Calculated properties

lanthanum oxide (La2O3) [Pnma, #62], -0.5% biaxial strain in the (100) plane by PBEsol -> mean atomic volume 15.3 A^3/atom; vs measured: unstrained La2O3 (Ia-3): volume 18.62 Å³/atom (diffraction)
titanium manganese selenide (TiMn2Se6) [P-3m1, #164] by rev-vdW-DF2 -> mean atomic volume 20.4 A^3/atom
Sr-Mg-Pd-Hg compound SrMgPd2Hg [I-4m2, #119] by TM -> mean atomic volume 22.0 A^3/atom
Ge5S2Se2Te [C2/m] by PET-OMat-S (machine-learned potential) -> mean atomic volume 23.0 A^3/atom
Ag-Zn compound AgZn5 [Cmmm, #65], -0.75% uniaxial strain along [010] by MACE-MPA-0 (machine-learned potential) -> mean atomic volume 15.2 A^3/atom
Pt-Ag compound PtAg [R-3m, #166], at 2.5 GPa by EAM (force field) -> mean atomic volume 15.5 A^3/atom
FePt4Pd3 [I4/mmm] by MACE-MPA-0 (machine-learned potential) -> mean atomic volume 15.1 A^3/atom
magnesium mercury zinc sulfide (MgHg2Zn2S5) [C2221, #20] by PET-OMat-S (machine-learned potential) -> mean atomic volume 23.3 A^3/atom
Co2Mg3 [P-3m1] by WC -> mean atomic volume 17.0 A^3/atom
indium sulfide (InS) [Pnnm, #58], +1.5% uniaxial strain along [001] by r²SCAN -> mean atomic volume 24.9 A^3/atom; vs measured: unstrained InS (Pnnm): volume 23.29 Å³/atom (diffraction)
In2Al3P5 [R3m], -1% biaxial strain in the (0001) plane by PET-MAD-S 1.6 (machine-learned potential) -> mean atomic volume 22.2 A^3/atom
zirconium boride (ZrB12) [Fm-3m, #225] by PBEsol+D3(BJ)-ATM -> mean atomic volume 7.6 A^3/atom; vs measured: volume 7.81 Å³/atom (140 K, diffraction)
yttrium tungsten nitride (YWN3) [C2/c, #15], at 7.5 GPa by HSE06 -> mean atomic volume 13.7 A^3/atom
aluminum tantalum carbide (Al2TaC2) [Imm2, #44] by PET-OMAD-S (machine-learned potential) -> mean atomic volume 11.8 A^3/atom
Hf-Pd compound HfPd7 [Fm-3m, #225], at 3 GPa by SevenNet-l3i5 (machine-learned potential) -> mean atomic volume 15.6 A^3/atom
Sn3NbS3Se5 [P3m1] by r2SCAN+rVV10 -> mean atomic volume 24.1 A^3/atom
B20 PtAl [P213, #198], -2.4% uniaxial strain along [001] by r²SCAN -> mean atomic volume 14.4 A^3/atom
antiperovskite Cu4N by revTPSS -> mean atomic volume 11.2 A^3/atom
lead zirconium tin oxide (Pb2ZrSnO6) [P4/mmm, #123] by PBEsol -> mean atomic volume 13.9 A^3/atom
ZnGaAsS [R3m, #160], -1.6% biaxial strain in the (0001) plane by PET-MAD-S 1.6 (machine-learned potential) -> mean atomic volume 20.9 A^3/atom
potassium sodium phosphide (KNa2P) [Pmmn, #59] by PBEsol -> mean atomic volume 27.5 A^3/atom
VWS3Se [P3m1] by r2SCAN+D3(BJ) -> mean atomic volume 18.3 A^3/atom
cobalt silicide (Co3Si) [Pmmn, #59] by r²SCAN -> mean atomic volume 10.5 A^3/atom
yttrium lutetium nitride (YLuN2) [P-3m1, #164], at 16 GPa by rSCAN -> mean atomic volume 12.9 A^3/atom